Simulation summary

Q: What does HSE12s give for fcc Pb?
A: The calculated band gap is 0.00 eV.
When it is measured, the band gap is 0 eV (a metal, no gap).

Task: estimate the SevenNet-l3i5 (machine-learned potential) result for Ca<sub>3</sub>ZnSn<sub>2</sub> (P4/mmm).
Answer: K<sub>0</sub> 37 GPa

Q: What does N12 give for BaSiF6 (Fm-3m)?
A: The Hill-averaged Poisson ratio is 0.338.

Task: estimate the PBEsol result for CaAg<sub>5</sub>In (I-4m2).
Answer: lowest Γ-point phonon frequency excluding acoustic modes (imaginary reported as negative) 58.97 cm-1, phonon contribution to the basal-plane electrical resistivity at room temperature 13.45 micro-ohm cm, 300 K lattice-scattering resistivity along c 15.34 micro-ohm cm, λ<sub>ep</sub> 0.366 and mean free path of electrons at room temperature 11.18 nm

Q: What does PET-OMat-S (machine-learned potential) give for B2 TiCo (Pm-3m) (+6.75% shear strain between [001] and [110])?
A: The lowest Γ-point phonon frequency excluding acoustic modes (imaginary reported as negative) is 201.8 cm-1.

Task: estimate the HSE06 result for TiRhCu<sub>2</sub> (P4/mmm).
Answer: E<sub>f</sub> -0.32 eV per atom

Task: estimate the SevenNet-l3i5 (machine-learned potential) result for L10 NiFe (P4/mmm) ((110) biaxial strain, ε = +0.5%).
Answer: cell volume per atom 11.3 Å3/atom
Experimentally, unstrained NiFe (P4/mmm) has a volume of 11.49 Å³/atom (diffraction).

Task: estimate the HSE06 result for ZrNbAl<sub>4</sub> (F-43m) ((001) biaxial strain, ε = +0.5%).
Answer: lowest Γ-point phonon frequency excluding acoustic modes (imaginary reported as negative) 137.8 cm-1